We ran PET-OMAD-S (machine-learned potential) on Cd5S4Se [I-4m2] and found that its volume is 25.4 Å3/atom. We ran r2SCAN on Hf2Y2O5Se2 [I4/mmm] (4 GPa) and found that its directional harmonic mean hole mass ⟨1/m_h*⟩⁻¹ is 0.556 m_e. We ran SCAN on CrAlB3 [Cm] (-3% biaxial strain in the (001) plane) (remark: doubtful) and found that its DOS within ~0.2 eV of E_F is 0.151 states/eV per atom. When Al3PAs2 [P3m1] is calculated with PBE, the bulk modulus B is 72 GPa. We ran PBEsol on TiSiC2 [P63mc] and found that its directional harmonic mean hole mass ⟨1/m_h*⟩⁻¹ is 0.574 m_e. When Ga2TeSe [P3m1] (P3m1 order with 33% unlike pairs) is calculated with PBE+D3(BJ), the volume is 27.2 Å3/atom. We ran PBE+D3(BJ) on SnSb [P4/mmm] (+1.5% uniaxial strain along [110]) and found that its volume is 28.2 Å3/atom. Experiment gives unstrained SnSb (Fm-3m) a volume of 28.79 Å³/atom (diffraction). We ran LDA on Al2GaPAs2 [P3m1] (-0.75% uniaxial deformation along [0001]) and found that its directional harmonic mean hole mass ⟨1/m_h*⟩⁻¹ is 0.168 m_e. When ZnCdMg2O4 [P4/mmm] ((110) biaxial strain, ε = +2%) is calculated with HSE06@PBE, the calculated band gap is 1.67 eV. When rocksalt calcium sulfide (0.5 GPa) is calculated with SevenNet-0 (machine-learned potential), the volume is 23.1 Å3/atom. As measured, CaS (Fm-3m) at ambient pressure has a volume of 23.03 Å³/atom (diffraction). When NaCl-type mercury selenide is calculated with HSE03, the calculated band gap is 0.00 eV. When HgSe (F-43m) is measured, the band gap is 0.0 eV (zero-gap material). We ran PBEsol on In4Cu3Au [P2/m] and found that its calculated band gap is 0.00 eV. We ran r2SCAN+rVV10 on SnInAu [Cm] (remark: doubtful: it includes the strain energy of another functional's geometry) and found that its formation enthalpy is -0.18 eV atom⁻¹. We ran r2SCAN on VNbO5 [Cm] (shear strain of +6.75% between the [010] and [100] directions) and found that its effective mass of electrons is 1.53 m_e. We ran r2SCAN+rVV10 on AuAg2CuIn [R3m] (remark: doubtful: it includes the strain energy of another functional's geometry) and found that its formation enthalpy is 0.07 eV atom⁻¹. We ran PBEsol on hexagonal GaInO3 (1.5 GPa) and found that its effective mass of electrons is 0.19 m_e. When a 2D sheet of aluminum nitride (under an in-plane biaxial strain of +1.6%) is calculated with r2SCAN+rVV10, the E_vac − E_CBM is 2.27 eV. We ran rigid-ion Morse (force field) on LiNbO3-type manganese titanate ((0001) biaxial strain, ε_∥ = -2.25%, ε_⊥ = 0) and found that its total energy per atom referenced to zero strain is 16.30 meV atom⁻¹ and its average in-plane stress (σ_xx + σ_yy)/2 (tensile > 0) is -11.37 GPa. When Ga4Te3Se [P3m1] (+3% uniaxial strain along [0001]) is calculated with r2SCAN, the directional harmonic mean hole mass ⟨1/m_h*⟩⁻¹ is 0.336 m_e. When Cd4SSeTe2 [Pm] (at 1 GPa) is calculated with PBEsol, the volume is 29.5 Å3/atom. We ran CHGNet 0.3.0+D3(BJ) (machine-learned potential) on AlBNP [P-6m2] (+1% uniaxial deformation along [11-20]) and found that its total energy per atom referenced to zero strain is 0.754 meV atom⁻¹ and its σ_uniaxial (tensile > 0) is 1.562 GPa. When hafnium diselenide [Pa-3] is calculated with HSE03, the calculated band gap is 0.42 eV. Experiment gives HfSe2 (1T octahedral layered, P-3m1) a band gap of 1.13 eV. When SnAl2SrO6 [I-42m] (2 GPa) is calculated with PET-MAD-S 1.6 (machine-learned potential), the volume is 10.2 Å3/atom. We ran PBEsol on Re2AuLiO8 [I-4] and found that its volume is 13.2 Å3/atom.